{"formula": "SiI₂", "sg": "P3̄m1, #164", "xc": "DFT-HSE06", "theoretical min. direct gap [eV]": 2.19}
{"formula": "Mg2Zn3Se5", "sg": "R3m", "xc": "DFT-PBE", "theoretical min. direct gap [eV]": 1.44}
{"formula": "Ag₂Te₃", "sg": "P2₁2₁2, #18", "xc": "DFT-HSE06", "theoretical min. direct gap [eV]": 1.25}
{"formula": "Sr4Re7O28Br", "sg": "P2", "case": "no spin", "xc": "DFT-r2SCAN", "theoretical min. direct gap [eV]": 2.66}
{"formula": "Te₃O₅F₂", "sg": "P2₁, #4", "xc": "DFT-HSE06", "theoretical min. direct gap [eV]": 4.38, "theoretical SOC-corrected band gap [eV]": 4.06}
{"formula": "RbZnVO₄", "sg": "Pna2₁, #33", "xc": "DFT-r2SCAN", "theoretical min. direct gap [eV]": 4.08}
{"formula": "Li3TlCl6", "sg": "P-31c", "xc": "r2SCAN+rVV10", "theoretical min. direct gap [eV]": 2.94}
{"formula": "Zn₂VN₃", "sg": "Cmc2₁, #36", "xc": "DFT-HSE06", "theoretical min. direct gap [eV]": 2.53, "experimental value": "Zn2VN3 (alloy, P63mc): band gap = 2.15 eV (film, optical transmittance edge)"}
{"formula": "RbNbWO₆", "sg": "P2₁2₁2₁, #19", "case": "no spin", "xc": "DFT-r2SCAN", "theoretical min. direct gap [eV]": 3.60}
{"formula": "poyarkovite (Hg₃OCl)", "xc": "DFT-HSE06", "theoretical min. direct gap [eV]": 2.06}
{"formula": "TaO(AsO₄)", "sg": "Pnma, #62", "xc": "DFT-r2SCAN", "theoretical min. direct gap [eV]": 4.51}
{"formula": "AuSiP", "sg": "P6₃mc, #186", "xc": "DFT-HSE06", "theoretical min. direct gap [eV]": 1.65, "ρ [g/cc]": 6.96, "energy relative to competing phases [meV/atom]": -103}
{"formula": "Sc₃RhO₆", "sg": "C2/m, #12", "xc": "r2SCAN+rVV10", "theoretical min. direct gap [eV]": 2.06}
{"formula": "RbLi₃TiSe₄", "sg": "P4̄3m, #215", "xc": "DFT-HSE06", "theoretical min. direct gap [eV]": 3.61}
{"formula": "IrSbSe", "sg": "Pmn2₁, #31", "xc": "DFT-HSE06", "theoretical min. direct gap [eV]": 1.53}
{"formula": "Tl₂SeO₄", "sg": "Pnma, #62", "xc": "DFT-HSE06", "theoretical min. direct gap [eV]": 4.47}
{"formula": "Nd₃AgSiSe₇", "sg": "P6₃, #173", "xc": "DFT-HSE06", "remark": "4f levels left out", "theoretical min. direct gap [eV]": 2.38}
{"formula": "K₂Nb₂WO₉", "sg": "P3m1, #156", "xc": "DFT-HSE06", "theoretical min. direct gap [eV]": 3.64, "theoretical SOC-corrected band gap [eV]": 3.38}
{"formula": "YCuOS", "sg": "Cmme, #67", "xc": "DFT-HSE06", "theoretical min. direct gap [eV]": 2.26}
{"formula": "Ag₃AsBr₆", "sg": "R3̄, #148", "xc": "DFT-HSE06", "theoretical min. direct gap [eV]": 3.10}
{"formula": "SbCl5", "sg": "P63/mmc", "xc": "r2SCAN+rVV10", "theoretical min. direct gap [eV]": 1.94}
{"formula": "NaSbS₂", "sg": "R3̄m, #166", "xc": "DFT-HSE06", "theoretical min. direct gap [eV]": 1.76, "experimental value": "NaSbS2 (alloy, Fm-3m): smallest direct gap = 2.0 eV (film, optical absorption)"}
{"formula": "Lu₃InZr₂F₂₀", "sg": "P1, #1", "xc": "DFT-r2SCAN", "theoretical min. direct gap [eV]": 6.15}
{"formula": "K₂Zn₂BiP", "sg": "Pmm2, #25", "xc": "DFT-HSE06", "theoretical min. direct gap [eV]": 0.32}